Computed values

Q: What does optB88-vdW give for a sheet of 1T-TaSe2 (P-3m1) (4 layers)?
A: The electron work function is 5.0 eV.
As measured, TaSe2 (P63/mmc) has a work function of 5.5 eV (film, 4 layers, in-situ ultraviolet photoemission).

Q: What does WC give for a thin film exposing the (111) face of NiTi₂ (about 10 Å thick, with Ta for the outermost Ti) (remark: doubtful)?
A: The electron work function is 3.6 eV.